DFT results

Within vdW-DF, AsSCl in No. 2 is found to have a calculated smallest direct gap of 2.367 eV. Within DFT-PBEsol, Sr2IrH5 in No. 107 is found to have a volume of 14 Å³/atom. In2Ga3P4As in No. 8 (under 2 GPa) was studied in vdW-DF-cx, where its mean electron effective mass equals 0.08 m_e. Within DFT-r2SCAN, V3Mo2Cr4 in No. 164 (under 20 GPa) is found to have a density of states within about 0.2 eV of the Fermi level of 0.509 states/eV per atom. Within DFT-HSE06, InScN2 in P-3m1 (P-3m1 order with 25% unlike pairs) is found to have a formation energy of -0.9 eV/atom. CsKNH5 in No. 8 was studied in DD-RSH-CAM, where its calculated smallest direct gap equals 6.040 eV. Within PBEsol+SOC, Heusler MnFe2Si is found to have a largest spin moment on one atom of 2.428 μB and a largest orbital moment on one atom, in size of 0.014 μB. Mg2CdZnS4 in P3m1 (-1.2% biaxial strain in the (0001) plane) was studied in DSH, where its calculated band gap equals 3.7 eV. hanawaltite (Hg7O3Cl2) (+1% isotropic strain within the (001) plane) was studied in DFT-r2SCAN, where its energy relative to the unstrained cell equals 1.015 meV/atom and its mean in-plane stress, positive in tension equals 0.713 GPa. Within HISS, Mg2CoZn3 in R-3m (+3.6% shear strain between [11-20] and [1-100]) is found to have a calculated band gap of 0.0 eV. Within DFT-r2SCAN, In2Al4As5Sb in No. 156 is found to have a volume of 26 Å³/atom. Within DFT-PBEsol, ZrGe in P63/mmc (started as wurtzite) is found to have a density of states within about 0.2 eV of the Fermi level of 0.186 states/eV per atom and an energy relative to the Pnma structure of 555.6 meV/atom. Within DFT-r2SCAN, K3Mg2F7 in No. 139 ((001)-plane biaxial strain: -3%, cell clamped out of plane) is found to have a calculated band gap of 8.1 eV. Ta2CrWN2 in P21/m was studied in SevenNet-0 (machine-learned potential), where its bulk modulus equals 269 GPa. FeMn2Ni in No. 10 was studied in DFT (LDA) (remark: doubtful), where its net magnetic moment equals 0.3 μB/atom. stannite Cu2HgGeS4 in I-42m (+2% uniaxial strain along [100]) was studied in PBEsol+SOC, where its volume equals 19 Å³/atom. In the lab, unstrained Cu2HgGeS4 (I-42m) shows a volume of 19.84 Å³/atom (diffraction).